Computed values

Task: estimate the r²SCAN+rVV10 result for a (11-20) slab of rhombohedral FePdSi4 (space group R-3m, rhombohedral) (5.6 Å film) (remark: doubtful: it includes the strain energy of another functional's geometry).
Answer: E_surf 1.73 J/m²

Task: estimate the GGA-PBEsol result for HfZr2GeO8 (space group P2/m).
Answer: ρ_calc 6.568 g/cm³, average distance from each atom to its closest neighbor 2.002 angstrom, lattice parameter a 4.736 angstrom, lattice parameter b 3.161 angstrom, unit-cell edge length c 9.485 angstrom and lattice parameter β (conventional cell) 91.00 °

Q: What does LDA give for neutral antisite selenium on the sulfur sublattice (SeS) (site 1 of 3) in trigonal S3SeZr2 (space group P3m1, trigonal) (24-atom cell, from the pure elements) (remark: doubtful: it includes the strain energy of another functional's geometry)?
A: The E_f is 0.58 eV.

Task: estimate the LDA result for a (110) slab of zinc-blende InN (10.6 Å film).
Answer: electron affinity χ 5.13 eV
Experiment gives InN (P63mc) an electron affinity of 5.7 eV.

Task: estimate the GGA-PBE result for hcp Rh (space group P6_3/mmc, hexagonal).
Answer: lattice parameter a 2.730 angstrom, unit-cell edge length c 4.396 angstrom, ρ_calc 12.04 g/cm³, average distance from each atom to its closest neighbor 2.705 angstrom and minimum interatomic distance 2.705 angstrom
Measurements on Rh (cubic, Fm-3m) find a density of 12.4 g/cm³.

Q: What does GGA-PBE give for a (100) slab of orthorhombic As2GaIn (space group Pmn2_1, orthorhombic) (8.3 Å film)?
A: The electron affinity χ is 3.70 eV.

Task: estimate the WC result for a (11-20) slab of O3-CoNaO2 (8.7 Å film).
Answer: calculated electronic band gap 0.00 eV

Q: What does AM05 give for nitrogen substituting for oxygen (NO) (next to 1 W) in tetragonal MoO6W (space group P4cc, tetragonal) (1 in 24)?
A: The total spin moment per cell is 1 μ_B and the maximum atom-resolved spin moment is 0.622 μ_B.

Task: estimate the HSE06@PBE result for trigonal BiO3Y (space group P3m1, trigonal).
Answer: calculated electronic band gap 3.49 eV
When BiO3Y (defective fluorite-type cubic, Fm-3m) is measured, the smallest direct gap is 3.6 eV (film, spectroscopic ellipsometry and optical transmission).

Task: estimate the HSE06@PBE result for a two-dimensional (2D) nanosheet of orthorhombic GeSe2Sn (space group Pmc2_1, orthorhombic) (1 layer).
Answer: calculated electronic band gap 1.48 eV

Q: What does LAK give for tetragonal AgAuO8Re2 (space group I-4, tetragonal) (remark: doubtful)?
A: The harmonic mean of the directional hole effective masses is 2.330 mₑ.

Task: estimate the r²SCAN result for Sn5SiC6 (space group P31m).
Answer: CBM effective mass 0.17 mₑ

Task: estimate the MS2 result for trigonal HfO8SnTi2 (space group P3m1, trigonal) (remark: doubtful: it includes the strain energy of another functional's geometry).
Answer: ΔHf -2.72 eV atom⁻¹

Q: What does WC give for C substituting for N (next to 6 In) in ScInYN3 (space group P-3m1) (5.56% C) (remark: doubtful: the moment doesn't fit the electron count, so bands are partly filled on this k-mesh)?
A: The calculated ε(lowest unoccupied) − ε(highest occupied) is 0.000 eV.

Q: What does GGA-PBEsol give for the (11-20) surface of MoSiC2 (space group P3m1) (4.6 Å film)?
A: The E_surf is 2.15 J/m².

Q: What does PBE+D3 give for a neutral zinc interstitial (Zn_i) in triclinic Cd5S2Te8Zn5 (space group P1, triclinic) (40-atom cell, from the pure elements) (remark: doubtful: it includes the strain energy of another functional's geometry)?
A: The E_f is 1.49 eV.

Q: What does r²SCAN give for a neutral zinc vacancy defect (VZn) (site 5 of 5) in trigonal MgO6Zn5 (space group P3m1, trigonal) (36-atom cell, from the pure elements)?
A: The E_f is 6.14 eV.

Q: What does GGA-PBEsol give for a (110) slab of orthorhombic AgAsIP (space group Pmm2, orthorhombic) (5.5 Å film)?
A: The E_vac − E_VBM is 4.82 eV.

Q: What does LDA give for monoclinic GeN2OSi (space group Cc, monoclinic) (remark: doubtful: it includes the strain energy of another functional's geometry)?
A: The Ge2N2O–Si2N2O mixing energy (Cmc21 endmembers as reference) is 0.305 meV/atom.

Q: What does PBE+D3(BJ) give for a neutral sulfur interstitial (S_i) in trigonal GeSSe (space group P3m1, trigonal) (24-atom cell)?
A: The largest displacement magnitude among host-lattice atoms is 0.472 angstrom.

Task: estimate the LAK result for orthorhombic AlAsGa2Sb2 (space group Imm2, orthorhombic).
Answer: calculated minimum direct band gap 0.840 eV

Task: estimate the LDA result for a neutral Ge interstitial in SiGe5N8 (space group Pm) (28-atom cell, from the pure elements) (remark: doubtful: it includes the strain energy of another functional's geometry).
Answer: E_f 4.22 eV

Q: What does GGA-PBEsol give for a (110) slab of chalcopyrite As2MgSi (space group I-42d, tetragonal) (4.2 Å film)?
A: The E_vac − E_VBM is 5.39 eV.

Q: What does GGA-PBEsol give for monoclinic AsGaIn3N3 (space group Cm, monoclinic)?
A: The density of states within about 0.4 eV of the Fermi energy is 0.113 states/eV per atom and the In4N3As–Ga4N3As mixing energy (Cm endmembers as reference) is 28.66 meV/atom.